Computed values

crystal, space group, system, method, remark, result, experiment
fluorite-type AuIn2, -, -0.75% [110] uniaxial strain, SOGGA11, -, "density of states within about 0.2 eV of the Fermi level 0.330 states/eV per atom; mean Fermi velocity 11.97 10⁵ m/s; energy relative to the unstrained cell 0.239 meV/atom; uniaxial stress, positive in tension -0.401 GPa", -
La4In4SeS, C2/m, -, SevenNet-l3i5 (machine-learned potential), without LO-TO splitting, highest zone-center phonon 182 cm⁻¹, -
MgHfF6, R-3, -, HSE, -, lowest optical phonon at the zone centre (negative if imaginary) 31.10 cm⁻¹, -
NaCaAt3, P63/mmc, at 3 GPa, optB88-vdW, -, volume 40.5 Å³ per atom, -
MoP2, Cmc21, -1% biaxial strain in the (100) plane, PET-MAD-S 1.6 (machine-learned potential), -, lowest optical phonon at the zone centre (negative if imaginary) 201.2 cm⁻¹, -
CaIrPd, Imma, -, GGA-PBEsol, without LO-TO splitting, highest zone-center phonon 252 cm⁻¹, -
SrPb2O2Cl2, C2/m, -, rVV10, doubtful, hole mass (harmonic mean over directions) 2.905 m_e, -
half-Heusler ZrRuTe, -, -, AM05, -, hole mass (harmonic mean over directions) 0.718 m_e, -
Sc3IrGa2Al3, P-62m, -, PET-OMat-S (machine-learned potential), -, bulk modulus 99 GPa, -
KYIn2I3Cl3, P1, -, GGA-PBEsol, -, shear modulus (Hill average) 4.08 GPa; Young's modulus (Hill average) 11.10 GPa; highest zone-centre vibration of the computed cell 253.9 cm⁻¹; Poisson's ratio (Hill average) 0.358; longitudinal speed of sound in a polycrystal 2.193 km/s; transverse speed of sound in a polycrystal 1.031 km/s, -
RbIrTe2, P-3m1, -, PET-OMAD-S (machine-learned potential), -, lowest optical phonon at the zone centre (negative if imaginary) 62.39 cm⁻¹; mean lattice thermal conductivity at 300 K 4.668 W/(m K); lattice thermal conductivity across the c axis at 300 K 6.290 W/(m K); lattice thermal conductivity along the c axis at 300 K 1.423 W/(m K); mean lattice thermal conductivity at 300 K with a single isotope of each element 4.728 W/(m K), -
Ti3SO5, P31m, -, SCAN+rVV10, -, volume 14.2 Å³ per atom, -
YScGe2O7, C2, -, r²SCAN, -, formation energy -2.81 eV per atom, -
MnPd2In, Fm-3m, "+1.5% (001) biaxial strain, out-of-plane dimension fixed", GGA-PBEsol, -, "density of states within about 0.2 eV of the Fermi level 0.482 states/eV per atom; mean Fermi velocity 7.011 10⁵ m/s; spin polarisation near the Fermi level -22.06 %; largest spin moment on one atom 4.016 μB; energy relative to the unstrained cell 6.416 meV/atom; mean in-plane stress, positive in tension 4.144 GPa", "unstrained MnPd2In (Fm-3m): ordered moment = 4.3 μB (powder, for Mn, neutron diffraction)"
ZrAsP, P4/nmm, -, r²SCAN, -, volume 17.9 Å³ per atom, -
LaFe2, Fd-3m, -, HSE, -, magnetic moment 1.59 μB per atom, -
Pb3CdSnTe5, R3m, -, PET-OMAD-S (machine-learned potential), -, formation energy -0.33 eV per atom, -
paramontroseite VO2, -, (010) plane strained biaxially by +2.4%, r²SCAN, -, volume 11.0 Å³ per atom, unstrained VO2 (Pnma): volume = 11.21 Å³/atom (diffraction)
SrO3, Aea2, at 15 GPa, r2SCAN+D4, -, volume 12.0 Å³ per atom, -
MoN2, P-6m2, (0001) plane strained biaxially by +0.75%, HSE, -, computed band gap 1.31 eV, -
Si4C3Ge, I-42m, +0.5% [110] uniaxial strain, r²SCAN, -, "energy relative to the unstrained cell 0.328 meV/atom; uniaxial stress, positive in tension 1.724 GPa", -
Sn7C, Pmm2, +0.75% [001] uniaxial strain, SevenNet-l3i5 (machine-learned potential), -, volume 30.0 Å³ per atom, -
CuHfO3, R3c, -, rev-vdW-DF2, -, density of states within about 0.4 eV of the Fermi level 0.477 states/eV per atom; spin polarisation near the Fermi level -45.24 %; largest spin moment on one atom 0.582 μB, -
KNaBa2Br6, R3, (0001) plane strained biaxially by -1.5%, r²SCAN, -, strain normal to the (0001) plane 2.170 %, -